Simulation summary

Rh2In9 [P21/c] | r²SCAN+rVV10 | density of states within about 0.4 eV of the Fermi level 0.305 states/eV per atom
K₂PbHfSe₄ [P2/m] | LC-ωPBE | computed widest gap near the Fermi level 5.939 eV | computed gap between filled and empty levels 5.939 eV
Ag₄GeSb₃Te₈ [R3̄m], Se(Te) defect (next to 3 Ag and 3 Sb), doped with 12.5% selenium | HSE12s | density of states within about 0.4 eV of the Fermi level 0.221 states/eV per atom
Zr₂S₃ [R3̄] | GFN1-xTB (tight binding) (remark: doubtful: it relaxed to a cell whose proportions differ from the given one's by over 8%) | density of states within about 0.4 eV of the Fermi level 2.604 states/eV per atom
WSSe [Pm], 2D sheet, 2-layer slab | HSE06+D3(BJ) | mean electron effective mass 0.37 electron masses
SnP₂O₆F₂ [P3̄], 2D sheet, 1L | HSE06+D3 | computed smallest direct gap 7.099 eV
LaMnTiGe₂ [I4̄m2] | DFT-r2SCAN (remark: doubtful) | density of states within about 0.2 eV of the Fermi level 0.628 states/eV per atom | spin polarisation near the Fermi level -32.76 % | largest spin moment on one atom 3.368 μB
ReSTe [I-4m2], Pt substituting for Re, 1 in 8 | DFT-r2SCAN | lattice constant c 10.33 Å | mean distance from the doped site to its 3 nearest neighbours 2.441 Å | change in volume per atom 3.673 %
BaRh₂GaAs [I4mm] | SevenNet-0 (machine-learned potential) | lowest optical phonon at the zone centre (negative if imaginary) 61.46 cm⁻¹
Ba₃ScHf₂O₉ [P3̄m1], neutral v(Ba) defect (site 1 of 2), relative to the pure elements, supercell of 30 atoms | DFT-r2SCAN | formation energy 10.18 eV
VWMoMn [F4̄3m], Ti(V) defect, 1 out of 8 | DFT-r2SCAN (remark: doubtful: the cells may be in different spin or electronic states, so their differences needn't come from the stated change) | substitution energy -1.38 eV
CdHg3ZnTe5 [Imm2] | DFT-r2SCAN | formation energy -0.33 eV per atom
PbCd₅S₂Se₄ [Cm], neutral v(Cd) defect (site 5 of 5), 36 atoms per supercell | DFT-r2SCAN | mean outward shift of the defect site's first shell of neighbours 0.021 Å | largest shift of a host atom 0.666 Å
In₄AlAsSb₄ [P1], Mg(In) defect (site 2 of 4), 1 out of 12 | DFT-HSE06 (remark: doubtful) | substitution energy 0.38 eV
Ag₄TeSe₅ [I4/m], Cl(Se) defect (next to 5 Ag and 1 Te), 1 out of 15 | DFT-PBEsol | substitution energy -0.64 eV
A15 V3Pd [Pm-3n], Rh substituting for Pd, 1 in 8 | DFT-r2SCAN | density of states within about 0.4 eV of the Fermi level 1.229 states/eV per atom
TiWPt2Si4 [P4/mmm], Nb substituting for Ti, 1 in 4 | DFT-HSE06 | density of states within about 0.4 eV of the Fermi level 0.344 states/eV per atom
LiCN₄H₂O [P1̄], 2D sheet, 2-layer slab | HSE06+D3 | computed smallest direct gap 5.750 eV
InGa7Se5S3 [P3m1], neutral S vacancy (site 2 of 3), 48-atom cell | DFT (LDA) | computed widest gap near the Fermi level 0.722 eV | computed gap between filled and empty levels 0.722 eV
(100) In₂Al₃P₂As₃ surface [Imm2], thickness t = 8.1 Å | DFT-HSE06 | electron affinity 3.86 eV
Ti₂Mo₅ [R3̄m] | DFT-PBEsol (remark: without LO-TO splitting) | highest zone-center phonon frequency 286 cm⁻¹
(101) NiCu₄Al₅ surface [P4/mmm], thickness t = 11.6 Å | DFT-PBEsol | surface energy 1.63 J/m²
Sn₂Ge₆S₄Te₃Se [Cm] | DFT-PBEsol | mean distance from Se to its 3 nearest neighbours 2.665 Å | mean distance from Te to its 3 nearest neighbours 2.818 Å
Fe₂Te₃Se [Pm], Mn(Fe) defect (next to 2 Se and 4 Te), 1 out of 8 | DFT-r2SCAN | lattice constant a 5.185 Å | lattice constant b 3.820 Å | lattice constant c 6.157 Å | mean distance from the doped site to its 6 nearest neighbours 2.564 Å | change in volume per atom 1.331 %
TaMn₂Si [Fm3̄m] | DFT-HSE06 | density of states within about 0.4 eV of the Fermi level 0.454 states/eV per atom | spin polarisation near the Fermi level -99.90 % | largest spin moment on one atom 0.779 μB
KYGeS4 [P21], P substituting for S (site 3 of 4), 1 in 16 | HISS (remark: doubtful) | computed widest gap near the Fermi level 1.850 eV [measured: undoped KYGeS4 (P21): band gap 3.15 eV]
NbMoAs₂ [Pc] | DFT-PBEsol | volume 16.5 Å³ per atom
TiMo₆ [Fmmm] | PET-OMat-S (machine-learned potential) | volume 15.8 Å³ per atom
PtB [R3̄m], Pd(Pt) defect, 1 out of 14 | MS1 (remark: doubtful: it includes the strain energy of another functional's geometry) | substitution energy 0.07 eV
(100) CeRh₂Ge₂ surface [I4/mmm], thickness t = 8.2 Å | DFT-HSE06 | computed band gap 0.00 eV
HfSeHBr [R3m], 2D sheet, 3-layer slab | rVV10 | cleavage energy 0.52 J/m²
HfTiNbN₃ [P3m1], B(N) defect (next to 3 Hf and 3 Nb), 1 out of 27 | HSE12s (remark: doubtful: the result may have an error that comes from the set-up or the analysis) | density of states within about 0.4 eV of the Fermi level 0.282 states/eV per atom